Computed values

compound & space group & method & calculated band gap [eV] & experiment \\
\hline
TaFeB & P$\bar{6}$2m, hexagonal & DFT-r2SCAN & 0.0 & - \\
Ba$_5$Bi$_2$O$_2$ & P4/mmm, tetragonal & HSEsol & 0.6 & - \\
orthorhombic antimony trisulfide & - & DFT-HSE06 & 1.8 & band gap = 1.7 eV (orthorhombic stibnite, single crystal, optical absorption) \\
InSbSe$_3$ & Pnma, orthorhombic & HSE06+D3 & 1.5 & band gap = 0.92 eV (optical measurement) \\
distorted infinite-layer CaFeO$_2$ & - & r2SCAN+U & 2.3 & - \\
Sc2(CN2)3 & R-3c & DFT-r2SCAN & 3.7 & - \\
Zn$_2$NI & Pnma, orthorhombic & G0W0 with spin-orbit coupling & 3.2 & - \\
ZnInAsTe & R3m, rhombohedral & HSEsol & 1.0 & - \\